Calculated properties

compound  symmetry  functional  energy of formation [eV/atom]  experimental value
CsCl-type iron monoaluminide  -  BLYP  -0.32  formation enthalpy -50 kJ/mol (thermochemical measurement)
Hf5Sn3  P63/mcm  PBE  -0.37  -
hexagonal Pb₃Zr₅  P6₃/mcm  BEEF-vdW  -0.18  formation enthalpy -404.8 kJ/mol (high-temperature direct synthesis calorimetry)
NiWO4  P2/c  revPBE  -1.53  formation enthalpy -1128 kJ/mol (298 K)